Calculated properties

Experimentally, GeO2 (P42/mnm) has a volume of 9.21 Å³/atom (diffraction). When hexagonal GeO2 in P6322 is calculated with DFT (PBE), the cell volume per atom is 18.2 Å^3/atom.

We ran RPBE on orthorhombic WS3 in Imma and found that its density of electronic states g(E) within roughly 0.4 eV on either side of the Fermi level is 0.522 states/eV per atom.

We ran PBE0@PBE on the (001) facet of rock-salt LiH (4.0 Å thick layer) and found that its CBM depth below vacuum is 1.29 eV.

We ran GFN1-xTB (tight binding) on S-site P (P_S) in 2H-MoS2 (1-in-16 doping, with +1.5% equibiaxial strain parallel to (0001)) and found that its calculated widest band gap in the vicinity of the Fermi level is 0.992 eV and its calculated energy separation between the highest filled and lowest empty states is 0.000 eV.

When Al-site Mg (Mg_Al) (site 1 of 4) in trigonal Al2GaN3 in P3m1 (x_Mg = 25%) is calculated with DFT (PBEsol) (remark: doubtful: the moment doesn't fit the electron count, so bands are partly filled on this k-mesh), the net spin magnetisation per cell is 0.884 μB and the largest single-site spin moment (m_max) is 0.302 μB.

When a two-dimensional structure of trigonal Ge2SbInS5 in P3m1 (1 monolayer) is calculated with r²SCAN+SOC (remark: doubtful: it includes the strain energy of another functional's geometry), the enthalpy of formation is -0.33 eV atom⁻¹.

We ran SCAN on Ta substituting for Hf in C14 HfAl2 in P63/mmc (1 in 12) (remark: doubtful: it includes the strain energy of another functional's geometry) and found that its substitution energy is 0.76 eV.

We ran DFT (PBEsol) on the (110) facet of tetragonal ordered Zr0.5Hf0.5N in P4/mmm (6.8 Å thick layer) and found that its γ_surf is 1.64 J m⁻².